OFR2 predicts that SrCdZnSi2 [I-4m2, No. 119] has a density of states N(E) averaged over approximately E_F ± 0.2 eV of 0.177 states/eV per atom.
DFT (PBEsol) gives Ti2CuNi3Al2 [P-4m2, No. 115] an incompressibility of 172 GPa.
DFT (PBEsol) predicts that AuZn3 [Pm-3m, No. 221] has an atomic volume of 15 Å³/atom. As measured, AuZn3 (Pm-3n) has a volume of 15.43 Å³/atom (diffraction).
N12 gives NbWAl [Imma, No. 74] a density of states N(E) averaged over approximately E_F ± 0.4 eV of 0.673 states/eV per atom.
PET-MAD-S 1.6 (machine-learned potential) gives Ca3PbF8 [Pm-3m] an atomic volume of 14 Å³/atom.
GFN1-xTB (tight binding) gives ordered In0.75Al0.25P [P3m1, No. 156] an atomic volume of 25 Å³/atom.
hybrid DFT (HSE06) predicts that ordered Cd0.25Hg0.25Zn0.5S [P-42m, No. 111] has a calculated E_gap of 2.0 eV.
MACE-MPA-0 (machine-learned potential) predicts that RuIn3 [P42/mnm, No. 136] (under uniaxial strain of +2.4% in the [110] direction, other dimensions fixed) has a lowest q = 0 optical phonon frequency ν_opt (minus sign if imaginary) of 45.92 cm^-1.
MS2 predicts that Zr6CuP2 [P-62m, No. 189] (remark: doubtful: it includes the strain energy of another functional's geometry) has a formation energy per atom of -0.8 eV per atom.
HSEsol gives ThCr2Si2-type GdIr2Si2 a calculated E_gap of 0.0 eV.
r²SCAN+D3(BJ) gives LuH2I [R-3m, No. 166] a D_calc of 7.606 g/cm³, an average nearest-neighbor distance of 2.362 Å, a lattice parameter a of 3.751 Å, a c of 32.67 Å and a mean bond length between the I site and its 7 nearest neighbours of 3.079 Å.
DFT (LDA) gives Hf3NbC2N2 [P4/mmm, No. 123] a density of states N(E) averaged over approximately E_F ± 0.2 eV of 0.297 states/eV per atom.